Simulation summary

## rhombohedral ordered InP$_{0.8}$As$_{0.2}$ in R3m, under +2.25% shear between [0001] and [1$\bar{1}$00]
DFT-r2SCAN results
electron effective mass: 0.06 m_e

## monoclinic Sn$_{2}$CdGeO$_{4}$ in Cm, 2 GPa
rev-vdW-DF2 results
remark: doubtful
hole mass (harmonic mean over directions): 1.502 m_e

## orthorhombic Fe$_{4}$Ba$_{2}$P$_{3}$Br$_{3}$ in Amm2
PET-OMat-S (machine-learned potential) results
shear modulus (Hill average): 11.29 GPa
Young's modulus (Hill average): 30.30 GPa
Poisson's ratio (Hill average): 0.342
longitudinal speed of sound in a polycrystal: 3.119 km/s
transverse speed of sound in a polycrystal: 1.529 km/s
elastic Debye temperature: 177.8 K

## hexagonal VCsI$_{3}$ in P6$_{3}$/mmc, ISPIN = 1
DFT (LDA) results
remark: doubtful: it includes the strain energy of another functional's geometry
energy relative to the ferromagnetic start: 926.9 meV per V atom

## rock-salt barium selenide, 1.5 GPa
LAK results
remark: without LO-TO splitting
highest zone-center phonon: 114 cm-1
expt.: BaSe (Fm-3m) at ambient pressure: highest zone-centre phonon 100 cm⁻¹ (infrared reflection TO mode)

## orthorhombic aluminium tantalate in Cmc2$_{1}$, under biaxial strain of +0.75% in the (001) plane
DFT-PBE results
remark: doubtful
electron effective mass: 2.14 m_e

## CrMn3Zn4 in P4/mmm
DFT-PBE results
remark: not the ground state; doubtful
density of states within about 0.2 eV of the Fermi level: 0.469 states/eV per atom
spin polarisation near the Fermi level: -27.63 %

## rhombohedral ordered PbHf$_{0.5}$Zr$_{0.5}$O$_{3}$ in R3m, +1% uniaxial deformation along [11$\bar{2}$0], cell otherwise fixed
DFT-PBE results
remark: doubtful
hole mass (harmonic mean over directions): 0.765 m_e

## W in Im-3m
DFT-PBEsol results
elastic constant C44: 150.2 GPa
Poisson's ratio (Hill average): 0.293
longitudinal speed of sound in a polycrystal: 5.245 km/s
transverse speed of sound in a polycrystal: 2.837 km/s
elastic Debye temperature: 376.2 K
expt.: C44 161 GPa (cubic, single crystal, 298 K, adiabatic), Poisson's ratio 0.27 (polycrystal, 298 K, typical value, isotropic), longitudinal speed of sound 5410 m/s, transverse speed of sound 2.89 km/s (ultrasonic), Debye temperature 400 K (bcc)

## Ge2MoCrTe6, sheet
DFT (LDA) results
remark: doubtful: the gap is so narrow that the bands may be crossed or inverted
computed band gap: 0.05 eV

## monoclinic VTaTi$_{2}$C$_{4}$ in C2/m, under biaxial strain of -3% in the (001) plane
SevenNet-l3i5 (machine-learned potential) results
energy relative to the unstrained cell: 33.40 meV/atom
mean in-plane stress, positive in tension: -17.94 GPa

## trigonal ordered Si$_{1.5}$Sn$_{0.5}$C in P3m1, 6 GPa
DFT (LDA) results
density of states within about 0.2 eV of the Fermi level: 0.281 states/eV per atom

## 2H-tungsten telluride, under biaxial strain of -4.5% in the (0001) plane
PBE0 results
computed smallest direct gap: 2.151 eV

## LiInSe2 in Pna21, -3% biaxial strain in the (010) plane, other dimensions held
DFT-PBEsol results
lowest optical phonon at the zone centre (negative if imaginary): 35.89 cm⁻¹
mean electronic relative permittivity: 6.079
long-wavelength refractive index (mean over directions): 2.466
expt.: LiInSe2 (Pna21): refractive index 2.5228 (single crystal, at 500 nm, least principal value, as-grown crystal, n_X)

## PbC in R-3m
PET-MAD-S 1.6 (machine-learned potential) results
volume: 21.5 Å³/atom

## TiF2 in Fm-3m
DFT (LDA) results
remark: doubtful: it includes the strain energy of another functional's geometry
formation energy: -2.91 eV/atom

## rhombohedral ScAsSe$_{2}$Te in R3m
PBE+D3(BJ) results
bulk modulus: 46 GPa

## Cd3SSe2 in P-3m1
DFT-PBEsol results
formation energy: -0.48 eV/atom

## HfTiN2 in C2, -2.4% biaxial strain in the (001) plane
DFT-PBEsol results
volume: 10.1 Å³/atom

## orthorhombic Sn$_{2}$Cu$_{3}$Ag$_{3}$ in Pmm2, under biaxial strain of -2% in the (001) plane
DFT-PBEsol results
density of states within about 0.2 eV of the Fermi level: 0.270 states/eV per atom
mean in-plane stress, positive in tension: -2.209 GPa

## monoclinic ZrGeSiO$_{6}$ in P2, 5 GPa
DFT-r2SCAN results
lattice constant a: 5.207 Å
lattice constant b: 6.083 Å
lattice constant c: 5.540 Å
density: 3.070 g/cm³
mean distance to the nearest neighbour: 1.676 Å
shortest distance from O to its first shell of neighbours: 1.599 Å

## Ruddlesden-Popper Sr3Fe2O6 in I4/mmm
PBE+U results
formation energy: -2.55 eV/atom
expt.: formation enthalpy -684.6 kcal/mol (298 K)

## Cs2SnBr6 in Fm-3m
DFT-PBE results
remark: doubtful
hole mass (harmonic mean over directions): 1.500 m_e

## tetragonal NaInO in P4/mmm, under biaxial strain of -0.5% in the (001) plane
DFT-PBEsol results
computed band gap: 0.00 eV

## orthorhombic ordered Hf$_{0.5}$Zr$_{0.5}$MoN$_{2}$ in Pmm2
DFT-PBE results
remark: doubtful: it includes the strain energy of another functional's geometry
formation energy: -0.83 eV/atom

## monoclinic AlGa$_{5}$N$_{6}$ in Cm, under biaxial strain of +1.2% in the (001) plane
DFT-PBE results
lattice constant a: 16.84 Å
lattice constant b: 3.242 Å
lattice constant c: 5.182 Å
density: 5.397 g/cm³
mean distance to the nearest neighbour: 1.957 Å
shortest distance from Al to its first shell of neighbours: 1.918 Å

## orthorhombic GeZrO$_{4}$ in Cmmm
rigid-ion Morse (force field) results
lowest optical phonon at the zone centre (negative if imaginary): 137.5 cm⁻¹

## trigonal TiSiC$_{2}$ in P3m1, +2.4% biaxial strain parallel to (0001), zero out-of-plane strain
DFT (LDA) results
hole mass (harmonic mean over directions): 0.411 m_e
energy relative to the unstrained cell: 19.45 meV/atom
mean in-plane stress, positive in tension: 11.05 GPa

## trigonal ordered In$_{0.25}$Ga$_{0.75}$Se$_{0.5}$S$_{0.5}$ in P3m1
PBE+D3(BJ) results
remark: without LO-TO splitting
highest zone-center phonon: 317 cm-1

## monoclinic palladium diantimonide in C2/c
DFT-PBEsol results
lattice constant a: 7.259 Å
lattice constant b: 6.769 Å
lattice constant c: 6.772 Å
density: 7.883 g/cm³
mean distance to the nearest neighbour: 2.592 Å
β of the conventional cell: 117.6 °
expt.: PdSb2 (pyrite, Pa-3): density 8.625 g/cm³ (298 K)

## tetragonal ordered Rb$_{3}$OCl$_{0.5}$I$_{0.5}$ in P4/mmm
DFT-PBE results
hole mass (harmonic mean over directions): 1.029 m_e

## orthorhombic Ti$_{2}$LuRbO$_{6}$ in Amm2
PBEsol+U results
volume: 11.9 Å³/atom